First-principles data

formula & space group & method & remark & highest zone-center phonon frequency [cm-1] & expt. \\
\hline
LaVBN & #129 & DFT-r2SCAN & doubtful; without LO-TO splitting & 1021 & - \\
AlTaC2 & R-3m & DFT-r2SCAN & without LO-TO splitting & 761 & - \\
nitratine (nitrate of soda) & #167 & PET-OMAD-S (machine-learned potential) & without LO-TO splitting & 1393 & NaNO3 (R-3c): highest zone-centre phonon 1384 cm⁻¹ (powder, film, micro-Raman) \\
ScYN$_2$ & #160 & PET-OMAD-S (machine-learned potential) & without LO-TO splitting & 588 & - \\